Compound  Symmetry  Case  Theory  Remark  Formation energy per atom [eV/atom]  measured
ordered Hf0.25Zr0.25Ti0.5O2  P2  -  PBEsol  -  -3.35  -
AgMgHBr2  P2/m  -  PBEsol  -  -0.60  -
Al3BP2As2  Pmm2  -  LDA  -  -0.31  -
RhAl (rhodium aluminide)  R-3m  -  PBEsol  -  -0.71  RhAl (Pm-3m): formation enthalpy -1.102 eV/atom (powder, direct synthesis calorimetry)
InCuAgRh  Pmmm  -  vdW-DF-cx  -  -0.10  -
Pb2ZrTiO6  R3m  -  PW91  -  -2.48  -
SnZnTi2  Pmmm  -  PBE  doubtful: it includes the strain energy of another functional's geometry  -0.23  -
ordered Ga0.75Al0.25P0.75Sb0.25  Pmm2  -  rSCAN  doubtful: it includes the strain energy of another functional's geometry  -0.46  -
PdCoFe  P3m1  -  LDA  doubtful: it includes the strain energy of another functional's geometry  0.13  -
PdNiGe2  Pmn21  -  PBE  doubtful: it includes the strain energy of another functional's geometry  -0.32  -
AlInO3  R32  -  SevenNet-l3i5+D3(BJ) (machine-learned potential)  -  -2.29  -
SrHf7  Pmm2  -  MS2  doubtful: it includes the strain energy of another functional's geometry  0.29  -
Ti2LaKO6  Pmm2  -  SevenNet-0 (machine-learned potential)  -  -3.09  -
FeScNa2F7  Imma  -  PBE+U  -  -3.37  -
ZrTi2SrO6  P4/mmm  -  r²SCAN  -  -3.05  -
Ba2FeTaO6 (barium iron tantalate)  Fm-3m  -  TPSS  doubtful: it includes the strain energy of another functional's geometry  -2.53  -
Ca2SSe  P-6m2  -  SevenNet-0 (machine-learned potential)  -  -1.95  -
In2Ga3Al3N8  Pm  Pm order with 67% unlike pairs  PET-OMat-S (machine-learned potential)  -  -0.66  -
TiNbSi2  Cmmm  -  PBE  -  -0.43  -
W6CdSiSe6  P-6  -  PET-OMat-S (machine-learned potential)  -  -0.03  -
FeRu  Pm-3m  -  PBE  -  0.17  -
MoZrSi4  F222  -  MACE-MPA-0 (machine-learned potential)  -  -0.42  -
ordered HgSe0.5Te0.5  P-4m2  -  PBE  doubtful: it includes the strain energy of another functional's geometry  -0.20  -
MoNbSSe3  P3m1  -  PBEsol  doubtful: it includes the strain energy of another functional's geometry  -0.86  -